Calculated properties

With DFT (PBEsol), we obtain for Pb₂ZrTiO₆ (P4/mmm) a wavenumber of the lowest-lying optical phonon at the Brillouin zone centre (negative if imaginary) of -213.4 cm⁻¹.

With DFT (PBEsol), we obtain for AlIn2GaAs4 (P-42m) a wavenumber of the lowest-lying optical phonon at the Brillouin zone centre (negative if imaginary) of 47.26 cm⁻¹.

Calculations on TiCuAl2 (P4/mmm) with EAM (force field) (remark: doubtful: it relaxed to a cell whose proportions differ from the given one's by over 8%) yield a wavenumber of the lowest-lying optical phonon at the Brillouin zone centre (negative if imaginary) of 138.4 cm⁻¹.

Calculations on InAu₇O₄ (C2/m) with r2SCAN meta-GGA yield a wavenumber of the lowest-lying optical phonon at the Brillouin zone centre (negative if imaginary) of 11.20 cm⁻¹.

Experiment gives YAlO3 (orthorhombic distorted perovskite (Pbnm), Pnma) at ambient pressure an electronic permittivity of 3.677 (single crystal, along a, 300 K, spectroscopic ellipsometry). Calculations on cubic perovskite YAlO₃ (at 15 gigapascals) with DFT (PBE) yield a wavenumber of the lowest-lying optical phonon at the Brillouin zone centre (negative if imaginary) of 66.30 cm⁻¹ and an ε∞ (isotropic average) of 4.611.

With DFT-LDA, we obtain for HfNb₃ (P-6m2) a wavenumber of the lowest-lying optical phonon at the Brillouin zone centre (negative if imaginary) of -93.78 cm⁻¹.

Calculations on LuGaSn (Imma) with PET-OMAD-S (machine-learned potential) yield a wavenumber of the lowest-lying optical phonon at the Brillouin zone centre (negative if imaginary) of -57.43 cm⁻¹.

With SevenNet-0+D3(BJ) (machine-learned potential), we obtain for Bi2TeSe (P3m1) a wavenumber of the lowest-lying optical phonon at the Brillouin zone centre (negative if imaginary) of 17.78 cm⁻¹.